- orthorhombic SrVSn2Si2 in Amm2, on the lattice of SrTiSn2Si2: GGA-PBEsol electronic DOS in a window of about ±0.2 eV centered on the Fermi energy 0.589 states/eV per atom, spin polarization near E_F 37.53 %, highest spin moment of any atom 2.163 μ_B
- Sn2Si3C4Ge in P3m1, -0.75% biaxial strain in the (0001) plane: GGA-PBEsol electronic DOS in a window of about ±0.2 eV centered on the Fermi energy 0.154 states/eV per atom
- rhombohedral Sc2InAlO6 in R3, at 6 GPa: r²SCAN lattice constant a 5.195 Å, cell length c 13.81 Å, density 5.056 g cm⁻³, avg. NN distance r_NN 1.959 Å, d_min(O–first shell) 1.888 Å, longest O–X distance (X = first-shell neighbor) 2.258 Å
- rhombohedral BaTiO3 in R3m, +1.6% uniaxial strain along [0001], other dimensions held: GW (G0W0 from LDA) computed band gap 4.17 eV; vs experiment: unstrained BaTiO3 (P4mm): band gap 3.15 eV
- fcc In: GGA-PBE bulk elastic modulus 35 GPa; vs experiment: In (I4/mmm): bulk modulus 41.1 GPa (300 K)
- ordered PbS0.5Se0.5, two-dimensional crystal: WC computed smallest direct gap 1.255 eV
- tetragonal Ba2ZrSnO6 in P4/mmm, +2.4% biaxial strain in the (001) plane, other dimensions held: rigid-ion Morse (force field) strain energy E_s 19.47 meV/atom, mean in-plane normal stress in the tension-positive convention 8.401 GPa
- tetragonal ordered GaP0.5As0.5 in P-4m2, +1.5% shear strain between [110] and [001]: PBE0@PBE computed band gap 2.24 eV; vs experiment: unstrained GaP0.5As0.5 (alloy, F-43m): band gap 2.05 eV
- trigonal ordered CdSe0.5Te0.5 in P3m1: GGA-PBEsol lowest Γ-point phonon frequency excluding acoustic modes (imaginary reported as negative) 24.12 cm⁻¹
- cubic Fe2Ir3B in P4332: GGA-PBE enthalpy of formation 0.00 eV/atom
- tetragonal Pb3Ti2SnO9 in P4/mmm: GGA-PBEsol atomic volume 12.6 Å^3/atom
- orthorhombic YSc2In2N5 in Imm2: GGA-PBEsol (remark: doubtful) low-frequency dielectric constant 52.2
- orthorhombic HfZrN in Cmmm, -1% uniaxial strain along [010]: r²SCAN lowest Γ-point phonon frequency excluding acoustic modes (imaginary reported as negative) 32.57 cm⁻¹
- monoclinic SnWO5 in Pm: DFT-LDA computed band gap 0.32 eV
- monoclinic ordered Zr1.5Ti0.5N in Pm, +2.4% biaxial strain in the (010) plane, other dimensions held: GGA-PBEsol avg. NN distance r_NN 2.203 Å, d_min(Ti–first shell) 2.103 Å, longest Ti–X distance (X = first-shell neighbor) 2.169 Å
- tetragonal PbTiO3, -1.2% uniaxial strain along [100]: GGA-PBE atomic volume 14.1 Å^3/atom; vs experiment: unstrained PbTiO3 (P4mm): volume 12.68 Å³/atom (298 K, diffraction)
- orthorhombic Sn3S2Se in Immm, on the lattice of Pb3S2Se: GGA-PBEsol lowest Γ-point phonon frequency excluding acoustic modes (imaginary reported as negative) -86.88 cm⁻¹
- tetragonal FeCo2Ni in P4/mmm, +2% uniaxial strain along [100]: RPBE electronic DOS in a window of about ±0.2 eV centered on the Fermi energy 0.864 states/eV per atom, spin polarization near E_F -58.09 %, highest spin moment of any atom 2.541 μ_B
- hexagonal TiAl in P-6m2, +1% biaxial strain in the (0001) plane: GGA-PBEsol electronic DOS in a window of about ±0.2 eV centered on the Fermi energy 1.302 states/eV per atom, average Fermi velocity 2.927 10⁵ m/s, mean in-plane normal stress in the tension-positive convention 1.926 GPa
- Ag7In3 in P3m1, -0.75% biaxial strain in the (0001) plane: LDA (VWN) electronic DOS in a window of about ±0.2 eV centered on the Fermi energy 0.329 states/eV per atom
- cubic InS in Fm-3m: GGA-PBEsol atomic volume 22.2 Å^3/atom; vs experiment: InS (Pnnm): volume 23.29 Å³/atom (diffraction)
- Au3Sn in Fm-3m: r²SCAN electronic DOS in a window of about ±0.2 eV centered on the Fermi energy 0.199 states/eV per atom, average Fermi velocity 11.51 10⁵ m/s
- trigonal CaMg2Bi2 in P-3m1, +3% uniaxial strain along [0001]: DFT-LDA computed band gap 0.64 eV
- orthorhombic tridymite (SiO2) in C2221, -0.75% uniaxial strain along [100]: WC strain energy E_s 0.146 meV/atom, uniaxial stress σ (positive in tension) -0.454 GPa
- tetragonal ZrNbN2 in P4/mmm: SCAN electronic DOS in a window of about ±0.2 eV centered on the Fermi energy 0.417 states/eV per atom, average Fermi velocity 8.880 10⁵ m/s
- CoNiCu in P3m1, -1% uniaxial strain along [1-100]: GGA-PBE electronic DOS in a window of about ±0.2 eV centered on the Fermi energy 1.115 states/eV per atom, average Fermi velocity 2.928 10⁵ m/s, spin polarization near E_F -68.87 %, highest spin moment of any atom 1.649 μ_B, strain energy E_s 0.726 meV/atom, uniaxial stress σ (positive in tension) -2.115 GPa
- AlTaSe2Te2, sheet, +1.5% uniaxial strain along a shortest lattice vector: GGA-PBEsol resulting in-plane strain in the transverse direction -0.380 %
- cubic MoCo2 in Fd-3m, on the lattice of TaCo2: GGA-PBE (remark: doubtful) magnetic moment 0.98 Bohr magnetons per atom
- trigonal YScO3 in P3m1: GGA-PBE density 4.794 g cm⁻³, avg. NN distance r_NN 2.172 Å, lattice constant a 3.543 Å, cell length c 5.794 Å, mean distance between the scandium site and the 7 closest atoms 2.298 Å; vs experiment: YScO3 (perovskite, Pnma): density 4.931 g/cm³ (from unit-cell volume)
- rhombohedral LaBiAl2O6 in R32: GGA-PBEsol hole effective mass (harmonic mean over directions) 1.680 mₑ
- rhombohedral AgBiO2 in R-3m: vdW-DF-cx atomic volume 18.7 Å^3/atom
- Ruddlesden–Popper Li2SrNb2O7 in I4/mmm, +1% uniaxial strain along [001]: DFT-LDA computed smallest direct gap 1.916 eV